First-principles data

Calculations on Na<sub>2</sub>ZnBe<sub>2</sub>O<sub>4</sub> [Cm] with r²SCAN yield a ρ<sub>calc</sub> of 2.92 g/cm^3, a ΔE vs. competing phases of 145 meV/atom and an E<sub>coh</sub> of 4.55 eV/atom.

Calculations on CuMnS<sub>4</sub> [P2<sub>1</sub>/c] with r²SCAN yield a shear modulus of 39 GPa and an E of 100 GPa.

Experimentally, Gd3Ga5O12 (Ia-3d) has a band gap of 5.66 eV (single crystal, spectroscopic ellipsometry and transmittance). With HSE06, we obtain for Gd<sub>3</sub>Ga<sub>5</sub>O<sub>12</sub> [P-3m1] a computed band gap of 3.28 eV.

With r2SCAN+U+rVV10, we obtain for Co<sub>2</sub>B<sub>6</sub>O<sub>9</sub>ClF<sub>2</sub>(NO<sub>3</sub>) [R3] a V/N of 10.3 A^3/atom.

With r2SCAN+rVV10, we obtain for VOSe [C2/m] a ΔH<sub>f</sub> of -1.69 eV/atom.

With r²SCAN, we obtain for MnCo2Ga4 [P4/mmm] a ΔH<sub>f</sub> of -0.16 eV/atom.

Calculations on Pd<sub>2</sub>ScO<sub>4</sub> [I4<sub>1</sub>/a] with r²SCAN yield a ρ<sub>calc</sub> of 7.03 g/cm^3, a ΔE vs. competing phases of 33 meV/atom, an E<sub>coh</sub> of 5.07 eV/atom and a density of states at the Fermi level of 0.15 per eV per atom.

When MnO (Fm-3m) is measured, the bulk modulus is 146.7 GPa (300 K, isothermal). Calculations on MnO [P4<sub>2</sub>/mnm] with r2SCAN+U yield a bulk modulus B of 108 GPa.

With r²SCAN, we obtain for In<sub>4</sub>C [P-3m1] a ΔH<sub>f</sub> of 0.04 eV/atom.

Calculations on BiMoS3 [P1] with r2SCAN+rVV10 yield a V/N of 22.5 A^3/atom.

Calculations on Co<sub>2</sub>TaAl [Fm-3m] (double counting: fixed, bands: r2scan, kelvin: 600) with r2SCAN+DMFT at 600 K with a fixed double counting, paramagnetic yield a DMFT bandgap E<sub>g</sub> in the PM phase of 0.0 eV, a largest persistent on-site moment along one axis in the paramagnetic DMFT solution of 0.40 Bohr magnetons and a largest equal-time local moment along one axis in DMFT of 1.40 Bohr magnetons.

Calculations on CaRuSiO<sub>5</sub> [C2/c] with r²SCAN yield a bulk modulus B of 137 GPa.

With r2SCAN+rVV10, we obtain for CuCdSi<sub>3</sub>As<sub>5</sub> [P1] (spin polarisation off) a ρ<sub>calc</sub> of 4.87 g/cm^3 and an E<sub>coh</sub> of 3.64 eV/atom.

Calculations on Cu4CrSe5 [R-3m] with r2SCAN+rVV10 yield a ΔH<sub>f</sub> of -0.33 eV/atom.

With r²SCAN, we obtain for a (101)-oriented surface of Mn<sub>4</sub>Ni<sub>3</sub>Al [Imm2] a surface energy of 2.03 J/m².

With r²SCAN, we obtain for Co2Ge [Fmmm] (remark: the magnetic order is undecided) a net spin moment of 0.00 μB/atom.

With r2SCAN+U, we obtain for CrTc2O2F7 [C2/c] a shear modulus of 43 GPa and an E of 93 GPa.

With r2SCAN+rVV10, we obtain for In<sub>2</sub>BiSb [P2/m] a ΔH<sub>f</sub> of -0.04 eV/atom.

Calculations on Pd5As3 [Pbam] with r2SCAN+rVV10 yield a net spin moment of 0.00 μB/atom.

Calculations on BaCu<sub>2</sub>O<sub>3</sub> [I4<sub>1</sub>/amd] with r²SCAN yield a ΔH<sub>f</sub> of -1.46 eV/atom.

With r²SCAN, we obtain for Fe<sub>4</sub>Ni<sub>2</sub>Pt [Cmmm] a V/N of 12.2 A^3/atom.

With r²SCAN, we obtain for HoVO4 [I41/a] (remark: 4f moments left out) a net spin moment of 0.00 μB/atom.

With r2SCAN+U, we obtain for MgV<sub>4</sub>O<sub>5</sub> [C2/m] a computed band gap of 0.69 eV.

Calculations on Co4MnSe8 [F-43m] with r²SCAN yield a ρ<sub>calc</sub> of 6.08 g/cm^3, a ΔE vs. competing phases of 44 meV/atom, an E<sub>coh</sub> of 3.64 eV/atom and a density of states at the Fermi level of 0.17 per eV per atom.